First-principles data

SrO [P63/mmc] | PBEsol | cell volume per atom 20 Å^3/atom; vs experimental value: SrO (Fm-3m): volume = 17.18 Å³/atom (diffraction)
HfGe3Si2N8 [R3m] | revPBE0+SOC | theoretical energy band gap 3.7 eV
thallium arsenic selenide (Tl3AsSe3) [R3m], pressurized to 1.5 GPa | LDA | theoretical energy band gap 0.0 eV; vs experimental value: Tl3AsSe3 (R3m) at ambient pressure: band gap = 1.3 eV
InPS3Se [P1] | PBEsol | polycrystalline shear wave velocity 1.823 km s⁻¹ | Debye temperature derived from elastic moduli 206.8 K
BaCuAl2 [R-3m], fixed BaPtAl2 cell | PBEsol | 300 K lattice-scattering resistivity in the basal plane 28.53 micro-ohm cm | phonon resistivity ρ_ph parallel to c at T = 300 K 78.62 micro-ohm cm | electron-phonon coupling strength λ 0.716 | electron mean free path λ (300 K) 4.884 nm
CdHg3Zn2S6 [P3m1] | PET-MAD-S 1.6 (machine-learned potential) | C44 16.16 GPa | VRH Poisson's ratio 0.365 | polycrystalline longitudinal sound velocity 3.741 km s⁻¹ | polycrystalline shear wave velocity 1.723 km s⁻¹ | Debye temperature derived from elastic moduli 201.2 K
CdI2-type vanadium(II) iodide | DD-r2SCANH | magnetic moment per atom 1.0 μB/atom
ordered Cs1.5Rb0.5S [P-4m2] | optPBE-vdW | C13 9.55 GPa | C33 26.96 GPa | C44 4.25 GPa | VRH Poisson's ratio 0.334 | polycrystalline longitudinal sound velocity 2.592 km s⁻¹ | polycrystalline shear wave velocity 1.294 km s⁻¹
GaAl3BAs5 [R3m] | PET-OMat-S (machine-learned potential) (remark: without LO-TO splitting) | highest phonon wavenumber at q = 0 (without LO–TO splitting) 613 cm⁻¹
Cs2H2STe [Pm] | r²SCAN | cell volume per atom 36 Å^3/atom
SrAl2SiSn [P3m1] | r²SCAN | ΔH_f -0.3 eV per atom
TiIrRhIn [I-4m2] | MACE-MPA-0 (machine-learned potential) | shear modulus (VRH average) 79.09 GPa | VRH Young's modulus 209.2 GPa | C11 258.6 GPa | C12 157.2 GPa | C13 162.5 GPa | C33 289.5 GPa